With phonons at Γ and the response to a field (r2SCAN+rVV10), we obtain for Sc2SeS2 (Fddd) (temperature: 600, bands: hse06, carriers: electrons, doping: 19) an ε$_s$ (AMSET input) of 19.4 and an effective polar phonon energy of 43 meV.

Measurements on Zr3Ni3Sb4 (I-43d) find a volume of 18.60 Å³/atom (295 K, diffraction). With r²SCAN, we obtain for Zr$_3$Ni$_3$Sb$_4$ (I-43d, cubic) a mean atomic volume of 18.8 A^3/atom.

Calculations on Sc7In3 (Cmmm) with r2SCAN+rVV10 yield a net spin moment of 0.00 μB/atom.

With GGA-PBEsol, we obtain for La$_2$YIr (Pnma, orthorhombic) (wavelength: 633, thickness: 10) a lowest plasma energy ħω_p over all polarisations of 2.09 eV, an E$_p$,mid/E$_p$,max of the three principal plasma energies of 0.98, a spectral reflectance at 633 nm of 60 %, a −Re(ε)/Im(ε) at a wavelength of 633 nm of 0.35, a L* of 79 and a colour coordinate a* of 4.

Calculations on Mg$_2$Ge$_3$O$_8$ (P4$_3$32, cubic) (no spin) with r²SCAN yield a formation energy per atom of -2.18 eV per atom.

Calculations on Nb$_2$Te$_2$Se (C2/m, monoclinic) with LDA yield a mass per unit volume of 7.97 g/cc, an energy relative to competing phases of 12 meV/atom and a N(E$_F$) of 0.30 per eV per atom.

Calculations on the Zr$_2$FeNi$_6$ (20-1) surface (C2/m, monoclinic) with r²SCAN yield a surface formation energy of 2.24 J/m2.

With Boltzmann equation in the hybrid HSE06, we obtain for SrCaLaBiO$_6$ (Pc, monoclinic) (temperature: 300) a HSE06-BTE ⟨κ$_l$⟩ at 300 K of 2.27 W/m·K, a LTC in the most thermally resistive direction at 300 K from the phonon Boltzmann equation at the HSE06 level of 2.18 W/m·K, a ratio of κ$_L$ along the most conductive direction to that along the least conductive at 300 K (Boltzmann transport, HSE06) of 1.07, a HSE06-BTE average phonon linewidth normalized by frequency at 300 K of 3.73 % and a relative coherence contribution to the lattice thermal conductivity at 300 K (BTE, HSE06) of 17.08 %.

Measurements on FeBO3 (R-3c) find a volume of 8.95 Å³/atom (diffraction). Calculations on calcite-type FeBO$_3$ (R-3c, rhombohedral) with r2SCAN+rVV10 yield a mean atomic volume of 8.9 A^3/atom.

With r²SCAN, we obtain for LiTa$_3$O$_8$ (P2$_1$/c, monoclinic) a mass per unit volume of 8.20 g/cc, an energy relative to competing phases of -11 meV/atom and an atomisation energy per atom of 7.06 eV per atom.

Calculations on NiWO$_4$ (P2$_1$/c, monoclinic) with r²SCAN yield a net spin moment of 0.00 μB/atom.

Calculations on ScPd2Al3 (P6/mmm) with time-dependent r2SCAN yield a main EELS peak energy (TDDFT) of 17.3 eV.

With r2SCAN, of the electrons alone, at long wavelengths, we obtain for K3GaS3 (P21/c) a Δn of 0.059 and a refractive index (RI) of 1.843.

Calculations on Heusler SmCu2In with r²SCAN yield a formation energy per atom of -0.36 eV per atom.

With AMSET (on r2SCAN's bands), we obtain for Mg$_2$CdO$_3$ (P-3m1, trigonal) an electron mobility (μ$_e$) in the PD of 174.2 cm² V⁻¹ s⁻¹ and a μ$_p$ in the photodiode of 10.4 cm² V⁻¹ s⁻¹.

With r²SCAN, we obtain for Zr$_3$S$_4$ (Cmmm, orthorhombic) a width of the energy window where the principal components of Re ε differ in sign of 0.00 eV, a CIELAB chroma of 46, a L* of 79.2, a colour coordinate a* of -1, a b* of 46 and a lowest plasma energy ħω_p over all polarisations of 4.58 eV.

With r²SCAN, we obtain for the (102) surface of Cu2InBSe4 (I-42m) a surface formation energy of 0.33 J/m2.

Calculations on SmTh$_3$Sn$_{12}$ (P4/mmm, tetragonal) with r²SCAN yield an incompressibility of 71 GPa.

Calculations on CdZnSeS (I2$_1$2$_1$2$_1$, orthorhombic) with Boltzmann equation in the hybrid HSE06 yield a relative coherence contribution to the lattice thermal conductivity at 300 K (BTE, HSE06) of 1.02 %, a ratio of κ$_L$ along the most conductive direction to that along the least conductive at 300 K (Boltzmann transport, HSE06) of 1.15, a LTC in the most thermally resistive direction at 300 K from the phonon Boltzmann equation at the HSE06 level of 7.37 W/m·K, a HSE06-BTE average phonon linewidth normalized by frequency at 300 K of 1.47 % and an average lattice thermal conductivity at 300 K (HSE06) of 8 W/m·K.

Calculations on CaCdSi$_2$P$_4$ (I-4, tetragonal) with r²SCAN yield a mass per unit volume of 3.15 g/cc, an energy relative to competing phases of 76 meV/atom and an atomisation energy per atom of 3.73 eV per atom.

With r²SCAN, we obtain for Cu$_2$HgGeSeS$_3$ (Cm, monoclinic) a mass per unit volume of 5.78 g/cc, an energy relative to competing phases of 24 meV/atom and an atomisation energy per atom of 3.30 eV per atom.

With r2SCAN+U, we obtain for Mg$_2$Mn(PO$_4$)$_2$ (P2$_1$/c, monoclinic) a formation energy per atom of -2.77 eV per atom.

With r2SCAN+rVV10, we obtain for Bi2ScS4Br (P21/m) a net spin moment of 0.00 μB/atom.

With Boltzmann equation in the hybrid HSE06, we obtain for ordered Mg$_{0.75}$Cd$_{0.25}$O (Pmn2$_1$, orthorhombic) a relative coherence contribution to the lattice thermal conductivity at 300 K (BTE, HSE06) of 1.36 %, a ratio of κ$_L$ along the most conductive direction to that along the least conductive at 300 K (Boltzmann transport, HSE06) of 1.26, a LTC in the most thermally resistive direction at 300 K from the phonon Boltzmann equation at the HSE06 level of 20.47 W/m·K, a HSE06-BTE average phonon linewidth normalized by frequency at 300 K of 0.71 % and an average lattice thermal conductivity at 300 K (HSE06) of 22.7 W/m·K.

With r²SCAN, we obtain for La$_3$Pt$_4$In$_7$ (C2/m, monoclinic) a formation energy per atom of -0.88 eV per atom.

Calculations on Sr2V3O8 (C2/m) with r2SCAN+U (remark: the magnetic order is undecided) yield a largest site-resolved magnetic moment of 0.81 μ_B, a saturation magnetic polarisation J$_s$ of 0.21 T and a ferromagnetic stabilization energy relative to the lowest competing magnetic order of 0.0 meV per magnetic atom.

With r2SCAN, from the optical spectrum, we obtain for Hf$_3$TaRu$_4$ (P4/mmm, tetragonal) a ħω_p (Drude) of 4.06 eV.

Calculations on the (10-10) surface of Pd2InTe (P-6m2) with r²SCAN yield a surface formation energy of 0.76 J/m2.

Calculations on ordered TiGe$_{0.25}$Si$_{1.75}$ (I2$_1$2$_1$2$_1$, orthorhombic) with r²SCAN yield a λ$_{ep}$⟨(ħω)²⟩ with the r²SCAN functional of 327 meV² and an Allen–Dynes logarithmic average frequency of 29.2 meV.

Calculations on YSc$_2$Te$_4$ (C2/m, monoclinic) with r2SCAN+rVV10 yield a mass per unit volume of 5.38 g/cc, an energy relative to competing phases of 27 meV/atom, an atomisation energy per atom of 4.76 eV per atom and a N(E$_F$) of 0.51 per eV per atom.

Calculations on Nd$_2$Ho$_2$Ir$_3$ (R-3m, rhombohedral) with r²SCAN (remark: 4f moments left out) yield a net spin moment of 0.00 μB/atom.

Calculations on LiSr$_4$CuO$_4$(CO$_3$)$_2$ (Amm2, orthorhombic) with HSE06 yield a computed electronic band gap of 2.73 eV.